DFT (PBE) predicts that YCoC$_2$ (Amm2, no. 38) has a formation energy per atom of -0.42 eV/atom.
rev-vdW-DF2 predicts that WTaSe$_2$Te$_2$ (P$\bar{6}$m2, no. 187) (remark: doubtful: it includes the strain energy of another functional's geometry) has a formation energy per atom of -0.31 eV/atom.
DFT (PBEsol) gives In$_4$Ga$_2$P$_3$As$_3$ (Cm, no. 8) (-0.5% biaxial strain in the (001) plane) a V/N of 24.7 Å³/atom.
DFT (PBE) gives ordered MgSn$_{0.5}$Ge$_{0.5}$N$_2$ (Pc, no. 7) (+1% uniaxial strain along [001]) a m$_e$* of 0.21 mₑ.
PBE+U predicts that RbMn$_4$VO$_7$ (Cmc2$_1$, no. 36) has a formation energy per atom of -2.02 eV/atom.
DFT-LDA predicts that ScLaLuAlO$_6$ (R3, no. 146) (on the lattice of ScLaBiAlO6) has an average distance from each atom to its closest neighbor of 2.015 angstrom and a mean Lu-site bond distance (CN = 6) of 2.274 angstrom.
DFT (PBE) gives NiCoIn (P6$_3$/mmc, no. 194) a formation energy per atom of 0.20 eV/atom.
DFT (r2SCAN) predicts that NaNbO$_3$ (Amm2, no. 38) has a calculated minimum direct energy gap of 3.509 eV. Measurements on NaNbO3 (Pbcm) find a smallest direct gap of 4.45 eV (295 K, spectroscopic ellipsometry).
PET-MAD-S 1.6 (machine-learned potential) predicts that K5AgS3 (P-62m) has a V/N of 32.7 Å³/atom.
PBE+D3 predicts that a nanosheet of ordered In$_{0.5}$Ga$_{0.5}$S has an average two-dimensional elastic modulus E$_{2D}$ of 63.90 N/m.
rev-vdW-DF2 gives Co$_6$ZrSiGe$_5$ (P$\bar{6}$m2, no. 187) (remark: doubtful: it includes the strain energy of another functional's geometry) a formation energy per atom of -0.39 eV/atom.
LAK predicts that PbSi$_2$CGe$_2$ (P3m1, no. 156) (remark: doubtful: the cells may differ in a second way, such as a distortion that only some of them made, so their differences needn't come from the stated change) has a DOS within ~0.2 eV of E$_F$ of 0.281 states/eV per atom.